DFT results

At the DFT-HSE06 level, lutetium cadmium tin oxide (Lu6CdSnO12) [Pcca, No. 54] shows a magnetization M of 0.00 μB per atom. At the DFT-r2SCAN level, titanium manganese carbide (Ti3Mn3C) [Fd-3m, No. 227] shows a magnetization M of 0.28 μB per atom. At the DFT-r2SCAN level, the (001) surface of ThMn2GaGe [I4mm] shows a surface energy per unit area of 1.77 J/m^2. According to diffusion Monte Carlo on cohesion (with LDA's fixed nodes), Zr3O3N2 [Cmcm, No. 63] has a diffusion Monte Carlo cohesive energy of 7.52 eV per atom. According to DFT-r2SCAN, the Mn-Pt-Al compound Mn2PtAl [Cmcm, No. 63] has a formation enthalpy of -0.63 eV per atom. According to DFT-r2SCAN, strontium gallium titanium oxide (SrGa2TiO6) [R3m, No. 160] (spin-paired calculation) has a theoretical direct band gap of 2.70 eV. At the r2SCANh level, scandium tantalum nitride (ScTa3N6) [Ia-3, No. 206] shows an atomic volume of 11.7 Å3/atom. At the DFT-r2SCAN level, manganese nickel arsenide (MnNiAs) [Pnma, No. 62] shows a bulk modulus B_0 of 126 GPa. At the r2SCAN+rVV10 level, ordered InTe0.5Se0.5 [P-6m2, No. 187] shows a formation enthalpy of -0.53 eV per atom. At the DFT-HSE06 level, Sr2N2S [P42/mmc] shows a theoretical VBM–CBM gap of 1.97 eV. At the r2SCAN+rVV10 level, gold iridium tungsten selenide (Au2IrWSe6) [P21/m, No. 11] shows a theoretical density of 9.30 g/cm3, an E_compound − E_competing phases of 88 meV atom⁻¹, an E_coh of 4.25 eV per atom and a density of states at the Fermi level of 0.06 per eV per atom. At the DFT-r2SCAN level, SrCoSb2S5 [P21/c, No. 14] shows a maximum atomic magnetic moment μ_max of 2.17 μ_B and a magnetic energy difference ΔE = E_other − E_FM (lowest-energy other order) of -158 meV per magnetic atom. At the DFT-PBEsol level, niobium manganese boride (Nb2MnB2) [P4/mbm, No. 127] (remark: the magnetic order is undecided) shows a maximum atomic magnetic moment μ_max of 0.46 μ_B, a magnetization of 0.09 T, an absolute DOS spin polarization at E_F of 30 % and a magnetic energy difference ΔE = E_other − E_FM (lowest-energy other order) of 1 meV per magnetic atom. At the a photovoltaic cell's simulation (drift-diffusion from r2SCAN and HSE06, with an input set by hand) level, MgZnSe2 [Pna21] (light: 405, lifetime: 1, gap: HSE06, bands: semilocal, shift: -0.14) (remark: with an input set by hand) shows a power conversion efficiency under 405 nm laser illumination of 64.4 %, a Voc (405 nm laser) of 2.32 V, a short-circuit responsivity under a 405 nm laser of 314 mA/W and a fill factor under 405 nm laser illumination of 88 %. According to r2SCAN+U, perovskite RbMnF3 [Pm-3m] has a theoretical density of 4.29 g/cm3 and an E_compound − E_competing phases of -26 meV atom⁻¹. Experimentally, it has a density of 4.32 g/cm³ (perovskite). At the HSE06 with spin-orbit coupling level, YBiOS2 [P4/nmm, No. 129] shows a theoretical VBM–CBM gap of 0.53 eV. At the DFT-r2SCAN level, Mn2FeZn [P4/mmm] shows a theoretical density of 7.04 g/cm3, an E_compound − E_competing phases of 90 meV atom⁻¹, an E_coh of 3.13 eV per atom and a density of states at the Fermi level of 0.36 per eV per atom. At the r2SCAN+rVV10 level, Au5Ge2As3 [Cm, No. 8] shows a theoretical density of 11.30 g/cm3, an E_compound − E_competing phases of 221 meV atom⁻¹, an E_coh of 3.49 eV per atom and a density of states at the Fermi level of 0.29 per eV per atom. At the r2SCAN+rVV10 level, a (201)-oriented surface of Zn4P2S [P43212, No. 96] (remark: perhaps lowered by a distortion) shows a surface energy per unit area of 0.80 J/m^2. At the r2SCAN+rVV10 level, Hf2TeO6 [P21/c] shows a theoretical density of 8.61 g/cm3, an E_compound − E_competing phases of 25 meV atom⁻¹ and an E_coh of 6.60 eV per atom. At the DFT-r2SCAN level, titania [Pnma, No. 62] shows an atomic volume of 16.4 Å3/atom. Measurements on TiO2 (P42/mnm) find a volume of 10.38 Å³/atom (diffraction). According to r2SCAN+U, manganese osmium oxide (MnOs2O6) [Pbcn, No. 60] has a shear modulus of elasticity of 84 GPa and a Young's modulus of 214 GPa. According to PBEsol+DMFT at 600 K with a fixed double counting, the V-Co-Be compound VCo3Be2 [Cmcm, No. 63] (double counting: fixed, bands: pbesol, kelvin: 600) has a smaller of the magnetic-ion shares of the valence and conduction band edge states in DMFT, taken as 0 when no gap exists or a wide band sets it of 0.00 %. At the DFT-HSE06 level, Mn2HTeBr [C2, No. 5] shows a theoretical VBM–CBM gap of 2.38 eV.